Calculated properties

HSE06@PBE run on indium aluminum oxide InAlO3 [P6_3/mmc, hexagonal] finished: calculated E_gap = 4.0 eV
DFT (PBEsol) run on BST50 (BaSrTi2O6) [P4mm, tetragonal], +1.5% biaxial strain in the (001) plane finished: strain energy = 5.373 meV per atom, half-trace of the in-plane stress tensor (compression negative) = 4.741 GPa
PET-OMAD-S (machine-learned potential) run on intermetallic NbCu [P4/mmm, tetragonal] finished: mean atomic volume = 15 Å³/atom
DFT (PBEsol) run on zirconium silicate (ZrSiO4) [C2/m, monoclinic] finished: formation enthalpy = -3.0 eV per atom; vs observed: ZrSiO4 (zircon, I41/amd): formation enthalpy = -2033.4 kJ/mol
SevenNet-0 (machine-learned potential) run on Ba4Sb3 [I-43d] (remark: without LO-TO splitting) finished: top zone-centre optical mode = 77 1/cm
BLYP run on hafnium aluminum titanium carbide Hf2AlTiC4 [Pmmm, orthorhombic], +0.5% uniaxial strain along [100] finished: D(E) averaged from about 0.2 eV below to about 0.2 eV above EF = 0.331 states/eV per atom
DFT (PBE) run on scandium indium aluminum nitride ScIn2AlN4 [P-42m, tetragonal] finished: calculated density = 5.241 g/cm3, mean nearest-neighbor separation = 2.018 Å, cell parameter a = 4.872 Å, c-axis length = 4.774 Å, average nearest-neighbor distance at the 4-coordinate In site = 2.179 Å
SevenNet-0 (machine-learned potential) run on Pb4C3Ge [Cm, monoclinic] finished: formation enthalpy = 0.7 eV per atom
SevenNet-0 (machine-learned potential) run on LaScO3 [P2/m] finished: Hill shear modulus = 37.32 GPa, Young's modulus E in the Hill approximation = 100.1 GPa, Hill-averaged Poisson ratio = 0.341, longitudinal sound velocity vl (polycrystalline) = 5.371 km/s, transverse wave speed cT in a polycrystalline solid = 2.636 km/s, Debye temperature derived from elastic moduli = 362.8 K
HSEsol run on LiBiTiSnO6 [R3, rhombohedral] finished: calculated E_gap = 3.4 eV
DFT (PBE) run on SnGe2O6 [C222, orthorhombic], on the lattice of SnSi2O6 finished: calculated E_gap = 2.8 eV
DFT (PBE) run on copper germanide (Cu3Ge) [P-6m2, hexagonal], -0.75% biaxial strain in the (0001) plane (remark: doubtful) finished: strain energy = 0.931 meV per atom
r2SCAN+D3(BJ) run on AlB2N2P [Cm], +0.5% biaxial strain in the (001) plane finished: mean atomic volume = 11 Å³/atom
r2SCAN meta-GGA run on face-centered cubic ruthenium finished: D(E) averaged from about 0.2 eV below to about 0.2 eV above EF = 1.008 states/eV per atom, average band velocity magnitude at EF = 7.202 10⁵ m/s
vdW-DF-cx run on NbWS2Se2 [P-6m2, hexagonal] finished: mean atomic volume = 20 Å³/atom
r2SCAN meta-GGA run on Li4GeCO6 [C2], at 4 GPa finished: cell parameter a = 9.331 Å, unit cell dimension b = 5.266 Å, c-axis length = 5.475 Å, calculated density = 3.132 g/cm3, mean nearest-neighbor separation = 1.627 Å, minimum first-shell coordination distance d_min of O = 1.266 Å
HSE06@PBE run on SnGeSi2O8 [C2, monoclinic], +1.6% uniaxial strain along [100], other dimensions held finished: calculated minimum direct band gap = 5.344 eV
MS2 run on TiTaGeSi3 [C2] finished: D(E) averaged from about 0.2 eV below to about 0.2 eV above EF = 0.249 states/eV per atom
GFN1-xTB (tight binding) run on GeC3 [Imm2, orthorhombic] finished: mean atomic volume = 9 Å³/atom
PET-OMat-S (machine-learned potential) run on hafnium titanium nitride Hf3TiN4 [R-3m, rhombohedral] finished: formation enthalpy = -1.8 eV per atom
DFT (PBE) run on D022 vanadium trialuminide (remark: doubtful: it includes the strain energy of another functional's geometry) finished: formation enthalpy = -0.3 eV per atom; vs observed: formation enthalpy = -111 kJ/mol, or -0.288 eV per atom (at 298 K, by calorimetry)
EAM (force field) run on intermetallic Fe8CoNi3 [P-3m1, trigonal] (remark: without LO-TO splitting) finished: top zone-centre optical mode = 282 1/cm
GFN1-xTB (tight binding) run on Ga2AlPAs2 [I-4m2, tetragonal], +2% biaxial strain in the (001) plane finished: strain energy = 4.629 meV per atom, half-trace of the in-plane stress tensor (compression negative) = 1.568 GPa
DFT (PBEsol) run on Pb3SnTi2O9 [P4/mmm] finished: cell parameter a = 3.982 Å, c-axis length = 11.88 Å, calculated density = 8.636 g/cm3, mean nearest-neighbor separation = 2.125 Å
rVV10 run on MgGe3Zn2O6 [P3m1, trigonal] (remark: doubtful) finished: electron effective mass m* = 0.79 m0
DFT (PBE) run on indium gallium aluminum oxide InGa2AlO6 [R3, rhombohedral] (remark: doubtful: it includes the strain energy of another functional's geometry) finished: formation enthalpy = -2.0 eV per atom
DFT (PBEsol) run on Ga5Al5C6N2 [P3m1, trigonal] finished: mean atomic volume = 12 Å³/atom
DFT (PBEsol) run on hafnium zirconium vanadium nitride HfZr2VN4 [Pmm2, orthorhombic] finished: mean atomic volume = 11 Å³/atom
SevenNet-l3i5 (machine-learned potential) run on potassium tantalum niobium oxide K2TaNbO6 [C2, monoclinic] finished: mean atomic volume = 16 Å³/atom
r2SCAN meta-GGA run on Ge3Si3N8 [Cc, monoclinic], at 20 GPa finished: electron effective mass m* = 0.44 m0
rev-vdW-DF2 run on Ge2SSe [Pmn2_1, orthorhombic], +1.2% biaxial strain in the (010) plane finished: cell parameter a = 3.833 Å, unit cell dimension b = 10.76 Å, c-axis length = 4.407 Å, calculated density = 4.685 g/cm3, mean nearest-neighbor separation = 2.517 Å, minimum first-shell coordination distance d_min of Se = 2.592 Å
DFT (PBE) run on intermetallic Ca5Co2Hg [I4/mcm, tetragonal] finished: formation enthalpy = -0.1 eV per atom